First-principles data

- monoclinic PbSnSSe (P2/m, No. 10), under biaxial strain of -1.6% in the (010) plane: PBEsol volume 25.5 A^3/atom
- V3Mo2Ru (P4/mmm): TPSS volume 14.0 A^3/atom
- orthorhombic ordered LaZn0.5Cd0.5 (Pmm2, No. 25): r²SCAN volume 27.8 A^3/atom
- hcp Fe (P63/mmc), -1.5% biaxial strain in the (11-20) plane: HSE06 volume 9.4 A^3/atom [experiment: unstrained Fe (Im-3m): volume = 11.77 Å³/atom (300 K, diffraction)]
- WPtAu (I4mm): PBEsol volume 15.7 A^3/atom
- orthorhombic ordered Ba0.5Ca0.5Mo2O4 (Amm2, No. 38), +3.6% uniaxial deformation along [001]: r²SCAN volume 12.0 A^3/atom
- orthorhombic barium scandium telluride (BaSc2Te4) (Cccm, No. 66): HSE06 volume 39.4 A^3/atom
- monoclinic Sn3Ge4C3 (Cm, No. 8): SG4 volume 17.5 A^3/atom
- cubic Cs2LiSbCl6 (Fm-3m, No. 225): optB88-vdW volume 29.1 A^3/atom
- tetragonal Nb5In intermetallic (P4/mmm, No. 123): HSE06 volume 18.4 A^3/atom
- CrB-type niobium monoboride: PET-OMAD-S (machine-learned potential) volume 11.2 A^3/atom [experiment: volume = 11.39 Å³/atom (diffraction)]
- trigonal zirconium cobalt phosphide (ZrCo2P2) (P-3m1, No. 164), P = 1.5 GPa: HSE06 volume 13.5 A^3/atom
- 2H-carborundum (P6_3mc, No. 186): r2SCAN+rVV10 volume 10.3 A^3/atom [experiment: volume = 10.34 Å³/atom (diffraction)]
- tetragonal barium ruthenium arsenide (BaRuAs) (P4/nmm, No. 129): r2SCAN+SOC volume 29.1 A^3/atom
- InAlSb2 (R3m), -1.5% biaxial strain in the (0001) plane: PET-OMAD-S (machine-learned potential) volume 31.1 A^3/atom
- orthorhombic rubidium vanadium telluride (RbVTe3) (C222_1, No. 20): r²SCAN volume 33.1 A^3/atom
- paramontroseite vanadium(IV) oxide, under biaxial strain of +2.4% in the (010) plane: PBEsol volume 10.9 A^3/atom [experiment: unstrained VO2 (Pnma): volume = 11.21 Å³/atom (diffraction)]
- tetragonal Na2MnI5Br (I4mm, No. 107): PET-OMat-S (machine-learned potential) volume 42.0 A^3/atom
- trigonal Nb3Se2Te4 (P3m1, No. 156), P = 1 GPa: BEEF-vdW volume 26.3 A^3/atom
- rhombohedral BaPtZnIn intermetallic (R3m, No. 160), +0.75% uniaxial deformation along [0001]: PET-OMAD-S (machine-learned potential) volume 25.8 A^3/atom
- cubic TaNiCuAl intermetallic (F-43m, No. 216): mBEEF volume 13.2 A^3/atom
- C54 TiGe2 (Fddd), +1% biaxial strain in the (100) plane: r2SCAN+D3(BJ)-ATM volume 15.9 A^3/atom [experiment: unstrained TiGe2 (Fddd): volume = 15.97 Å³/atom (diffraction)]
- Zr3Pd4P4 (I-42m): r²SCAN volume 17.3 A^3/atom
- rhombohedral ordered Ba0.5Sr0.5HfO3 (R3, No. 146): SCAN+rVV10 volume 15.1 A^3/atom
- monoclinic CdAlSiN3 (P2_1, No. 4): HSE06 volume 11.3 A^3/atom
- cubic strontium aluminum vanadium oxide (Sr2AlVO6) (Fm-3m, No. 225): LDA volume 10.5 A^3/atom
- monoclinic ordered In0.5Al0.5P0.25As0.75 (Cm, No. 8): r²SCAN volume 24.9 A^3/atom
- rhombohedral SrAg2Ga intermetallic (R-3m, No. 166), +1.6% uniaxial deformation along [1-100]: SevenNet-0 (machine-learned potential) volume 25.1 A^3/atom
- CsAlO2 (I41/amd): HSE06 volume 16.8 A^3/atom [experiment: CsAlO2 (Fd-3m): volume = 16.60 Å³/atom (diffraction)]
- monoclinic tin titanium telluride (SnTi2Te6) (C2/m, No. 12): rVV10 volume 30.8 A^3/atom
- orthorhombic ordered W0.5Mo0.5Ru (Cmmm, No. 65): LDA volume 14.2 A^3/atom
- rock-salt AgCl (Fm-3m), -0.8% uniaxial strain along [111]: r²SCAN volume 21.3 A^3/atom [experiment: unstrained AgCl (Fm-3m): volume = 21.33 Å³/atom (diffraction)]